First-principles data

According to r²SCAN+rVV10, CsSiTe3 in Cc has a volume of 38.1 Å3/atom. At the r²SCAN+rVV10 level, monoclinic rubidium thallium oxide Rb3TlO3 in C2/m shows a volume of 22.1 Å3/atom. At the DFT-PBE level, tetragonal potassium gold hydride K2AuH5 in P4/mmm shows a volume of 18.3 Å3/atom. At the DFT-r2SCAN level, tetragonal lithium yttrium gold germanide LiYAuGe2 in I-4m2 shows a volume of 18.5 Å3/atom. In the lab, VO2 (P21/c) shows a volume of 9.84 Å³/atom (diffraction). At the r²SCAN+U level, VO2 in Cmcm shows a volume of 18.3 Å3/atom. At the vdW-DF3-opt2 level, tetragonal HoPd4Au3 intermetallic in I4/mmm shows a volume of 16.8 Å3/atom. At the DFT-PBEsol level, tetragonal Mg3Pt4Zn intermetallic in P4/mmm shows a volume of 14.9 Å3/atom. At the DFT-r2SCAN level, orthorhombic cerium titanium oxide Ce2TiO6 in Ccce shows a volume of 12.6 Å3/atom.